Crystal  Symmetry  Case  Theory  Remark  Mean atomic volume [Å^3/atom]  measured
VW2  Fmmm  -1.6% biaxial strain in the (001) plane  MACE-MPA-0 (machine-learned potential)  -  15.2  -
titanium digermanide  No. 71  -  DFT (PBEsol)  -  15.7  TiGe2 (Fddd): volume = 15.97 Å³/atom (diffraction)
SrLaCuO4  I4mm  -  DFT (r2SCAN)  -  13.1  -
MoWS<sub>6</sub>  No. 99  -  PET-OMAD-S (machine-learned potential)  doubtful: it relaxed to a cell whose proportions differ from the given one's by over 8%  28.4  -